Computed values

Compound, Symmetry, Case, Theory, Remark, Result, expt.
orthorhombic Mn₃Zn₁₁, Immm, -, optPBE-vdW, -, calculated bandgap energy 0.00 eV, -
tetragonal MnNb₂O₆ (manganese(II) niobate), P4₂/mnm, -, HSE06 hybrid DFT, -, volume per atom 11.7 Å3/atom, MnNb2O6 (Pbcn): volume = 11.73 Å³/atom (diffraction)
hexagonal Na₂O (disodium oxide), P6₃/mmc, -, HSE06 hybrid DFT, doubtful: it relaxed to a cell whose proportions differ from the given one's by over 8%, volume per atom 24.9 Å3/atom, Na2O (Fm-3m): volume = 14.25 Å³/atom (diffraction)
tetragonal EuAg₂Si₂, I4/mmm, (110) in-plane biaxial strain of -1.6%, PET-OMat-S (machine-learned potential), -, strain energy 4.561 meV/atom; half-trace of the in-plane stress tensor (compression negative) -2.350 GPa, -